When a two-dimensional (2D) nanosheet of PtZrS₄ (platinum zirconium sulfide) (on the lattice of HfZrS4) is calculated with DFT (PBEsol), the mean nearest-neighbor separation is 2.449 Å, the distance between the outermost atomic planes is 2.948 Å and the mean distance d_avg of the 6 nearest atoms from the Pt site is 2.401 Å.
When Bi₂LuAlO₆ (bismuth lutetium aluminum oxide) (P4/mmm, no. 123) is calculated with CHGNet 0.3.0 (machine-learned potential) (remark: without LO-TO splitting), the highest-frequency Γ mode without LO–TO splitting is 815 cm⁻¹.
We ran DFT (PBEsol) on HfFe6Ge6-type Sn₆Mn₆Lu (spins alternating (10-11) planes) (remark: doubtful: it includes the strain energy of another functional's geometry) and found that its energy relative to the FM-initialized state is 135.4 meV per Mn atom.
We ran DFT (PBE) on C15 TiCo2 (Fd-3m) and found that its DOS near E_F (about ±0.2 eV) is 1.392 states/eV per atom and its largest local magnetic moment (spin contribution) is 0.683 Bohr magnetons.
We ran DFT (PBEsol) on NiSi (P63/mmc) (remark: doubtful: it includes the strain energy of another functional's geometry) and found that its E_f is -0.47 eV per atom. As measured, NiSi (Pnma) has a formation enthalpy of -86.1 kJ/mol (298 K).
When Ga₇P₆As (Imm2, no. 44) is calculated with DFT-LDA, the calculated smallest valence-to-conduction band gap at the same k-point is 1.239 eV.
When AlN (aluminum nitride) (F4̄3m, no. 216) is calculated with PBEsol+D3, the volume is 10.4 Å3/atom. When AlN (P63mc) is measured, the volume is 10.43 Å³/atom (diffraction).
When In2Al2N3As (Cm) (-1.2% uniaxial strain along [010]) is calculated with DFT (PBEsol), the total energy per atom referenced to zero strain is 0.988 meV per atom and the applied uniaxial stress (σ > 0 for tension) is -1.514 GPa.
When V2GaO4 (Fd-3m) is calculated with DFT-LDA, the E_f is -2.30 eV per atom.
We ran PBE+D3(BJ) on SnMgO2 (P21/m) and found that its E_f is -1.88 eV per atom.
When WMoAl10 (P312) (-1% uniaxial strain along [11-20]) is calculated with EAM (force field), the total energy per atom referenced to zero strain is 0.370 meV per atom and the applied uniaxial stress (σ > 0 for tension) is -0.749 GPa.
We ran DFT (PBEsol) on RbBSe₃ (P2₁/c, no. 14) (-0.8% biaxial strain in the (100) plane) and found that its electron band mass is 0.88 m_e.
We ran r2SCAN meta-GGA on Zn₆MoWN₈ (zinc molybdenum tungsten nitride) (Pm, no. 6) (+1% biaxial strain in the (010) plane) and found that its volume is 12.3 Å3/atom.
When PtNi₃Ge₄ (platinum nickel germanide) (Pm, no. 6) (+4.5% biaxial strain in the (001) plane) is calculated with PET-OMat-S (machine-learned potential), the total energy per atom referenced to zero strain is 28.46 meV per atom and the half-trace of the in-plane stress tensor (compression negative) is 6.551 GPa.
When cubic WO₃ is calculated with GW (G0W0 from LDA), the calculated energy gap is 1.19 eV. Measurements on WO3 (monoclinic) find a band gap of 2.6 eV (approximate value).
We ran DFT-LDA on CdZnS2 (P-6m2) (started as P-6m2) and found that its E_f is -0.59 eV per atom.
When Na₅AgF₆ (sodium silver fluoride) (P2/m, no. 10) (+2.4% uniaxial strain along [100]) is calculated with DFT (PBE), the largest Ag–ligand distance in the first coordination shell is 2.507 Å and the mean transverse strain ε_trans is -0.677 %.
When GaP (R-3m) (at 8 GPa) is calculated with DFT-LDA, the static ε_r is 12.8. Experimentally, GaP (zincblende, F-43m) at ambient pressure has a static permittivity of 11.1 (300 K).
When RbC₈ (rubidium carbide) (Fddd, no. 70) is calculated with DFT (PBE) (remark: doubtful), the DOS near E_F (about ±0.4 eV) is 0.188 states/eV per atom.
We ran DFT (PBE) on intermetallic RuNiAl₂ (P4/mmm, no. 123) and found that its DOS(E_F) is 0.344 states/eV per atom and its average Fermi velocity is 5.385 10⁵ m/s.
When TaNb3C4 (Cmmm) (+1% biaxial strain in the (001) plane) is calculated with DFT (PBE), the DOS near E_F (about ±0.2 eV) is 0.357 states/eV per atom, the total energy per atom referenced to zero strain is 4.405 meV per atom and the half-trace of the in-plane stress tensor (compression negative) is 6.208 GPa.
We ran r2SCAN meta-GGA on cubic perovskite ZnKF₃ (Pm3̄m, no. 221) (-0.8% uniaxial strain along [001]) and found that its volume is 13.2 Å3/atom. When unstrained ZnKF3 (Pm-3m) is measured, the volume is 13.29 Å³/atom (diffraction).
We ran r2SCAN meta-GGA on HfZr3O8 (C2/m) and found that its electron band mass is 0.90 m_e.
When Sb₂TiAlO₆ (I4/m, no. 87) (at 12 GPa) is calculated with DFT (PBEsol), the DOS near E_F (about ±0.2 eV) is 0.289 states/eV per atom.
When Cs₄Cr₂O₅ (cesium chromium oxide) (C2/c, no. 15) is calculated with PBE+U, the magnetic moment per atom is 0.00 μB/atom.
We ran PW91 on ordered AlP₀.₅As₀.₅ (Pmm2, no. 25) and found that its energy per atom referenced to the P4̄m2-ordered phase with 22% unlike pairs is 0.489 meV per atom.
When perovskite NiKF₃ is calculated with MACE-MPA-0 (machine-learned potential), the volume is 13.5 Å3/atom.
We ran MACE-MPA-0 (machine-learned potential) on HfZr7N8 (C2/m) (remark: without LO-TO splitting) and found that its highest-frequency Γ mode without LO–TO splitting is 486 cm⁻¹.
We ran DFT (PBEsol) on Hg₂MgSTe₂ (P3m1, no. 156) (remark: without LO-TO splitting) and found that its highest-frequency Γ mode without LO–TO splitting is 346 cm⁻¹.
When Ta₃Ge₄Si₂ (C222, no. 21) (-1% uniaxial strain along [001]) is calculated with DFT (PBE), the DOS near E_F (about ±0.2 eV) is 0.357 states/eV per atom.
When Ti₂VMoN₂ (titanium vanadium molybdenum nitride) (Imm2, no. 44) (-1% uniaxial strain along [010]) is calculated with r2SCAN meta-GGA, the lattice constant a is 4.039 Å, the b is 4.211 Å, the c-axis length is 8.384 Å, the mass per unit volume is 6.304 g/cm³, the mean nearest-neighbor separation is 2.010 Å and the shortest Ti–neighbor distance in the first coordination shell is 2.019 Å.
We ran DFT (PBEsol) on LiBiO2 (I41/amd) (remark: without LO-TO splitting) and found that its highest-frequency Γ mode without LO–TO splitting is 328 cm⁻¹.